## trigonal Li2N2Th in No. 164
DFT-HSE06 results
calculated band gap: 3.27 eV

## GaGeSiAs in R3m
DD-r²SCANH with spin-orbit coupling results
calculated band gap: 1.25 eV

## InSb2Se4Cl in C2/m
DFT-HSE06 results
calculated band gap: 1.55 eV

## monoclinic HI2Rb in No. 12
r²SCAN+rVV10 results
calculated band gap: 4.02 eV

## tetragonal O2Rb2Zn in No. 139
DFT-HSE06 results
calculated band gap: 3.45 eV

## orthorhombic HfK3NaTe4 in No. 62
r²SCAN+rVV10 results
calculated band gap: 2.64 eV

## tetragonal BrF2IRa2 in No. 99
DFT-r2SCAN results
calculated band gap: 5.14 eV

## tetragonal CaCdO2 in No. 123
DFT-HSE06 results
calculated band gap: 1.79 eV
experiment: Cd0.5Ca0.5O (alloy, Fm-3m): optical gap 2.83 eV

## rhombohedral AlCoLa2O6 in No. 148, without spin polarization
r²SCAN+U results
calculated band gap: 2.67 eV

## BaMg(CO3)2 in R-3
DFT-HSE06 results
calculated band gap: 6.25 eV

## orthorhombic F5OTc in No. 33
DFT-HSE06 results
calculated band gap: 3.74 eV

## 1T-NbSe2
r²SCAN+rVV10 results
calculated band gap: 0.00 eV
experiment: NbSe2 (trigonal prismatic polymorph): band gap 0 eV (a metal, no gap)